Crystal; Space group; Theory; Peak proportion of atoms other than oxygen and hydrogen passing into solution or the gas phase in the −0.7 to 0.7 V window at pH 7 [%]; Pilling–Bedworth ratio for the O-containing solids formed at the material's least stable point from −0.7 to 0.7 V at pH 7; Worst-case Pourbaix instability (pH = 7, E = −0.7 to 0.7 V) [eV/atom]
AgHgTe2Tl; I-4m2, #119; a Pourbaix diagram (r2SCAN+rVV10, with tabulated energies of ions and oxides); 60; 0.0; 0.39